DFT results

Formula & Space group & Case & Functional & Remark & Result & measured \\
\hline
antiferrodistortive STO & - & - & r2SCANh & - & theoretical maximum gap around the Fermi energy 3.136 eV; theoretical energy gap between occupied and unoccupied states 3.136 eV & band gap 3.26 eV (perovskite, single crystal, 3 K, optical absorption) \\
Cd$_{5}$SSe$_{4}$ & I$\bar{4}$m2, #119 & $\mathrm{Bi_{Cd}}$ (site 2 of 3), 1 in 15 & DFT (PBEsol) & doubtful: it relaxed to a cell whose proportions differ from the given one's by over 8% & theoretical maximum gap around the Fermi energy 0.903 eV; theoretical energy gap between occupied and unoccupied states 0.000 eV & - \\
In$_{3}$Ga$_{4}$As$_{2}$Sb$_{5}$ & P1, #1 & - & r2SCAN meta-GGA & - & theoretical energy gap between occupied and unoccupied states 0.000 eV & - \\
Ba$_{5}$Bi$_{3}$O & Fmmm, #69 & neutral $\mathrm{V_{Bi}}$ (site 2 of 3), 36-atom cell, from the pure elements & r2SCAN+D3(BJ) & - & formation energy 2.31 eV & - \\
CaRh3GaGe & P-6m2 & Li substituting for Ga, 1 in 6 & DFT (PBEsol) & - & density of states within about 0.4 eV of the Fermi energy 0.528 states/eV per atom & - \\
YB$_{2}$C$_{2}$ & I4/mcm, #140 & (101) face, 12.7 Å film & TASK & - & density of states within about 0.2 eV of the Fermi energy 0.128 states/eV per atom & - \\
Ta$_{2}$NbW$_{3}$ & C2/m, #12 & $\mathrm{Mo_{Ta}}$ (site 2 of 3), 1 in 12 & HSE06 hybrid DFT & - & density of states within about 0.4 eV of the Fermi energy 0.581 states/eV per atom & - \\
Y2CoZn & P4/mmm & (110) surface, 4.8 Å film & BLYP & doubtful & density of states within about 0.2 eV of the Fermi energy 0.997 states/eV per atom & - \\
BaZnIn$_{4}$ & Cmcm, #63 & (110) face, 13.5 Å film & r2SCAN meta-GGA & - & density of states within about 0.2 eV of the Fermi energy 0.369 states/eV per atom & - \\
Ti$_{2}$MoCu & Fm$\bar{3}$m, #225 & (110) face, 4.3 Å film & HSE06 hybrid DFT & - & density of states within about 0.2 eV of the Fermi energy 0.829 states/eV per atom & - \\
Al$_{2}$BPAs$_{2}$ & P3m1, #156 & (11$\bar{2}$0) face, 7.5 Å film & DFT-LDA & - & conduction band minimum below the vacuum level 4.67 eV & - \\
thallium gallium sulfide (TlGaS$_{2}$) & I222, #23 & - & DFT (PBEsol) & - & volume 22.8 Å3/atom & - \\